Task: estimate the mBJ result for MgCN2 in R-3m (-0.5% (11-20) biaxial strain) (remark: doubtful).
Answer: CBM effective mass 1.00 m_e

Q: What does r²SCAN give for Hg4BeSe2Te3 in R3m?
A: The calculated bandgap energy is 0.00 eV.

Q: What does TPSS give for SrAu2Zn2 in P4/nmm?
A: The calculated bandgap energy is 0.00 eV.

Q: What does HSE give for In2BiTe in R-3m?
A: The mean density of states in a window of roughly ±0.2 eV centred on EF is 0.301 states/eV per atom and the ⟨vF⟩ is 11.64 10⁵ m/s.

Task: estimate the HSE result for B2NAs in Cm.
Answer: calculated bandgap energy 0.00 eV

Q: What does BEEF-vdW give for RuSiO4 in Cmmm?
A: The wavenumber of the lowest-lying optical phonon at the Brillouin zone centre (negative if imaginary) is 123.6 1/cm.

Q: What does GGA-PBEsol give for HgZn2Te3 in Cc?
A: The cell volume per atom is 29.8 A^3/atom.

Q: What does GGA-PBEsol give for double perovskite Sr2YTaO6 (at 12 gigapascals)?
A: The cell volume per atom is 13.0 A^3/atom.
Experimentally, Sr2YTaO6 (P21/c) at ambient pressure has a volume of 14.04 Å³/atom (293 K, diffraction).